LDA predicts that monoclinic ruthenium(III) iodide (RuI$_{3}$) in C2/m, no. 12 has a density of electronic states g(E) within roughly 0.2 eV on either side of the Fermi level of 1.287 states/eV per atom and a largest single-site spin moment (m$_{max}$) of 0.000 μB. HSE06 gives rhombohedral Mg$_{2}$HgZnS$_{4}$ in R3m, no. 160 a calculated minimum direct energy gap of 2.097 eV. HSE06 gives rhombohedral ScInSe$_{2}$ in R-3m, no. 166 (same cell size and shape as DyInSe$_{2}$) a calculated minimum direct energy gap of 1.453 eV. PET-MAD-S 1.6 (machine-learned potential) gives orthorhombic Ta$_{4}$IrZn$_{3}$ in Pmmm, no. 47 a shear modulus (VRH average) of 57.60 GPa, a modulus of elasticity (Hill average) of 156.1 GPa, a ν$_{H}$ of 0.354, a polycrystalline longitudinal sound velocity of 4.175 km/s, a speed of sound (shear waves, polycrystal) of 1.982 km/s and a θ$_{D}$^el of 264.9 K. r²SCAN gives ZnPt4Ni2Pd2 in Imm2 a density of electronic states g(E) within roughly 0.2 eV on either side of the Fermi level of 0.688 states/eV per atom, a degree of spin polarisation around E$_{F}$ of -29.66 % and a largest single-site spin moment (m$_{max}$) of 1.030 μB. r²SCAN gives tetragonal AgAlGeO$_{4}$ in I-4, no. 82 a calculated minimum direct energy gap of 1.321 eV. r²SCAN predicts that Ca2MoO5 in C2 (-2.25% biaxial strain in the (001) plane) has a mean atomic volume of 15 Å3/atom. rVV10 predicts that triclinic Ga$_{2}$Te$_{2}$ClBr in P1, no. 1 (chemically ordered, P1) has a m$_{h}$* (harmonic average over directions) of 0.619 mₑ and an energy relative to the Cm ordering of 0.749 meV per atom. PBEsol predicts that Al2SSe2 in I41md has a mean atomic volume of 27 Å3/atom. MACE-MPA-0 (machine-learned potential) gives orthorhombic TiCoCu in Cmcm, no. 63 a lowest ω$_{opt}$(Γ) (< 0 if imaginary) of 60.75 cm⁻¹. RPA@r2SCAN gives tetragonal Ag$_{5}$In$_{2}$Sn in I4/mmm, no. 139 an enthalpy of formation of 0.0 eV atom⁻¹. PET-OMat-S (machine-learned potential) gives trigonal Hf$_{2}$Pd$_{3}$Si$_{4}$ in P-3m1, no. 164 an enthalpy of formation of -0.3 eV atom⁻¹. HSE06+D3(BJ) predicts that triclinic C$_{20}$H$_{17}$N$_{3}$O$_{3}$ in P1, no. 1 (pressure: 0.5 GPa) has a mean atomic volume of 9 Å3/atom. As measured, C20H17N3O3 (P1) at ambient pressure has a volume of 10.45 Å³/atom (293 K, diffraction). PBEsol predicts that hexagonal Cs$_{4}$RbKBi$_{2}$ in P-62m, no. 189 has a density of electronic states g(E) within roughly 0.4 eV on either side of the Fermi level of 0.769 states/eV per atom. r²SCAN gives monoclinic TlRbK$_{2}$Cl$_{4}$ in P2/m, no. 10 a calculated minimum direct energy gap of 4.622 eV. PBEsol gives HfNb3Si2C6 in P3m1 an enthalpy of formation of 0.1 eV atom⁻¹. HSE06 predicts that monoclinic Ca$_{4}$H$_{6}$BrCl in C2/m, no. 12 (+1.5% uniaxial deformation along [010]) has a longest Cl bond length in the first coordination shell of 3.345 Å and an average Poisson strain of -0.393 %. PBEsol predicts that rhombohedral HfTiFe$_{3}$Sb$_{2}$ in R3m, no. 160 (remark: without LO-TO splitting) has a highest Γ-point phonon frequency of 295 cm⁻¹. LDA gives hexagonal MnAl$_{6}$Sn$_{2}$ in P-62m, no. 189 a total magnetic moment per atom of 0.1 μB per atom. MACE-MPA-0 (machine-learned potential) gives HfGa2-type TiAl$_{2}$ (pressure: 10 GPa) a mean atomic volume of 15 Å3/atom. In experiments on TiAl2 (Cmmm) at ambient pressure, the volume is 16.09 Å³/atom (diffraction). r²SCAN gives monoclinic Ca$_{8}$Te$_{3}$SeF$_{8}$ in C2/m, no. 12 a density of 4.059 g/cm^3, a mean NN distance of 2.525 Å, a length of lattice vector a of 11.10 Å, a lattice parameter b of 11.10 Å, a c of 6.796 Å and an angle β between the conventional lattice vectors a and c of 114.0 degrees. r²SCAN predicts that FeB-type titanium monosilicide in Pnma, no. 62 has a density of electronic states g(E) within roughly 0.2 eV on either side of the Fermi level of 0.277 states/eV per atom. revTPSS gives hexagonal Y$_{3}$Ir$_{2}$AgIn$_{3}$ in P-62m, no. 189 (pressure: 8 GPa) a mean atomic volume of 20 Å3/atom. SevenNet-l3i5 (machine-learned potential) gives trigonal Mn$_{2}$Ni$_{5}$Co in P3m1, no. 156 (remark: without LO-TO splitting) a highest Γ-point phonon frequency of 375 cm⁻¹. SOGGA gives hexagonal Mo$_{3}$InC$_{2}$ in P6$_{3}$/mmc, no. 194 an enthalpy of formation of 0.0 eV atom⁻¹. HSE06 predicts that orthorhombic Pb$_{2}$GeMgTe$_{4}$ in Cmmm, no. 65 has a calculated energy band gap of 0.2 eV. HSE06 predicts that trigonal RaBi$_{2}$O$_{6}$ in P-31m, no. 162 has a calculated energy band gap of 2.8 eV. r²SCAN predicts that Y2NiZnO6 in R-3 (remark: doubtful) has a m$_{h}$* (harmonic average over directions) of 1.861 mₑ. r²SCAN gives hexagonal InSH in P-6m2, no. 187 (same cell size and shape as ScSH) a density of electronic states g(E) within roughly 0.2 eV on either side of the Fermi level of 0.251 states/eV per atom, a Fermi-surface average of v$_{F}$ of 5.299 10⁵ m/s, a shear modulus (VRH average) of 20.23 GPa, a modulus of elasticity (Hill average) of 58.37 GPa, an elastic modulus C$_{11}$ of 198.0 GPa and an elastic modulus C$_{12}$ of 172.6 GPa. r²SCAN predicts that monoclinic Ti$_{2}$V$_{6}$SiGe$_{3}$ in C2, no. 5 has a calculated energy band gap of 0.0 eV. PET-OMAD-S (machine-learned potential) predicts that orthorhombic SrNiPb$_{2}$ in Cmcm, no. 63 (pressure: 4.5 GPa) has a mean atomic volume of 24 Å3/atom. r2SCAN+rVV10 gives orthorhombic TaMo$_{3}$Te$_{8}$ in Imm2, no. 44 a mean atomic volume of 26 Å3/atom.